## rock-salt gallium(II) telluride (space group Fm-3m, no. 225), ε_[111] = -3%, uniaxial
WC results
density of states within about 0.2 eV of the Fermi energy: 0.407 states/eV per atom
mean Fermi velocity ⟨v_F⟩: 11.15 10⁵ m/s

## AlLa2Y (space group I-4m2, no. 119)
hybrid DFT (HSE06) results
lowest ω_opt(Γ) (< 0 if imaginary): -64.32 cm⁻¹

## Nb2O8SnSr (space group C2/m, no. 12)
HSE06+BSE results
E_b^exc of the direct-exciton ground state: 1.680 eV
optical gap (lowest bright exciton): 4.359 eV
n at 589 nm including e–h interaction: 1.865

## AuCuMgSc (space group F-43m, no. 216), keeping the MgScIrCu lattice
DFT (r2SCAN) results
e-ph coupling constant: 0.368
mean free path of electrons at 300 K: 7.819 nm

## Rb3Sc3Te4Se2 (space group C2/m)
DFT (PBEsol) results
average electronic part of the relative permittivity: 7.787
zero-frequency electronic refractive index (directional average): 2.791

## PtSr2Zn (space group R3m, no. 160)
DFT-LDA results
density of states within about 0.2 eV of the Fermi energy: 0.615 states/eV per atom
mean Fermi velocity ⟨v_F⟩: 4.463 10⁵ m/s

## Pb3S4Sn (space group R-3m, no. 166)
SCAN results
atomic volume: 25.8 Å³/atom

## rutile stannic oxide
DFT (PBEsol) results
atomic volume: 12.2 Å³/atom
measured: volume = 11.91 Å³/atom (diffraction)

## orthorhombic silver(I) sulfate
DFT (PBEsol) results
a: 5.468 Å
cell parameter along the b axis: 11.36 Å
c: 12.22 Å
crystallographic density D_x: 5.456 g/cc
nearest-neighbor distance averaged over all atoms: 1.720 Å
measured: a = 5.796, b = 10.224, c = 12.667 Å (diffraction, on the paper's own axes), density = 5.45 g/cm³ (orthorhombic)

## AuInSn (space group I4/mmm, no. 139)
LAK results
density of states within about 0.2 eV of the Fermi energy: 0.412 states/eV per atom

## Ba4SiGeS4Se4 (space group Pm), -0.75% uniaxial strain along [010]
DFT (r2SCAN) results
ε_s: 11.3

## ordered ScMg0.5Zn0.5 (space group P4/mmm, no. 123)
SCAN results
remark: doubtful: it includes the strain energy of another functional's geometry
ΔE_f: -0.26 eV atom⁻¹

## CoReRhSi (space group F-43m, no. 216), keeping the MnRhCoSi lattice
hybrid DFT (HSE06) results
remark: without LO-TO splitting
highest phonon wavenumber at q = 0 (without LO–TO splitting): 291 cm⁻¹

## ordered Ge0.4Sn0.6 (space group R3m, no. 160), +3% isotropic strain within the (0001) plane
DFT-LDA results
strain-induced change in total energy: 17.29 meV per atom
average in-plane stress (tensile positive): 3.160 GPa

## Ba2LuO6P (space group Fm-3m, no. 225)
DFT (PBEsol) results
ΔE_f: -2.89 eV atom⁻¹

## HfZr2GeO8 (space group Cmm2), on the lattice of HfTi2GeO8
DFT (r2SCAN) results
nearest-neighbor distance averaged over all atoms: 1.908 Å
mean Zr-site bond distance (CN = 6): 2.029 Å

## CGa2Ti6 (space group P4/mmm, no. 123)
hybrid DFT (HSE06) results
lowest ω_opt(Γ) (< 0 if imaginary): 141.3 cm⁻¹

## BaSnWO6 (space group P312)
r²SCAN+rVV10 results
ΔE_f: -2.47 eV atom⁻¹

## SrYAl4 (space group F-43m), -0.5% biaxial strain in the (110) plane
PET-OMAD-S (machine-learned potential) results
strain-induced change in total energy: 0.531 meV per atom
average in-plane stress (tensile positive): -0.738 GPa

## Cd6Se2Te3S (space group C2)
DFT (PBEsol) results
remark: without LO-TO splitting
highest phonon wavenumber at q = 0 (without LO–TO splitting): 194 cm⁻¹

## AlMo (space group Fd-3m, no. 227)
vdW-DF2 results
atomic volume: 15.8 Å³/atom

## Al2Ca3GaLa3Si3 (space group C2, no. 5)
PET-OMat-S (machine-learned potential) results
bulk modulus B_0: 51 GPa

## CSi3Sn4 (space group P3m1, no. 156), biaxially strained by +2.25% in the (0001) plane, cell otherwise fixed
rSCAN results
density of states within about 0.2 eV of the Fermi energy: 0.088 states/eV per atom

## Al4CoPt2 (space group R-3m, no. 166)
DFT (PBEsol) results
remark: without LO-TO splitting
highest phonon wavenumber at q = 0 (without LO–TO splitting): 347 cm⁻¹

## CuMg2N2 (space group C2/m, no. 12)
SevenNet-l3i5 (machine-learned potential) results
remark: without LO-TO splitting
highest phonon wavenumber at q = 0 (without LO–TO splitting): 651 cm⁻¹

## Nb4Ru2Mo3 (space group P-3m1)
DFT (PBEsol) results
bulk modulus B_0: 249 GPa

## Sc6WO12 (space group R-3), +3.6% shear strain between [1-100] and [0001]
hybrid DFT (HSE06) results
nearest-neighbor distance averaged over all atoms: 1.989 Å
shortest O nearest-neighbour distance: 1.900 Å
distance from O to its farthest first-shell neighbor: 2.226 Å

## MoV (space group P4/nmm, no. 129), superlattice with 2/2 periodicity
hybrid DFT (HSE06) results
atomic volume: 14.1 Å³/atom

## ScNbCo4 (space group F-43m)
vdW-DF-cx results
atomic volume: 12.5 Å³/atom

## CsRb2Ir3S6 (space group Cm), +2% biaxial strain in the (001) plane
DFT (r2SCAN) results
strain-induced change in total energy: 9.870 meV per atom
average in-plane stress (tensile positive): 3.556 GPa

## Sn3PbTe4 (space group Pm-3m)
DFT (PBEsol) results
bulk modulus B_0: 47 GPa

## HfInIr2 (space group P4/mmm, no. 123)
DFT (r2SCAN) results
phonon-limited basal-plane resistivity at 300 K: 30.47 μΩ·cm
phonon-limited resistivity along the c axis at 300 K: 3.391 μΩ·cm
e-ph coupling constant: 0.144
mean free path of electrons at 300 K: 19.48 nm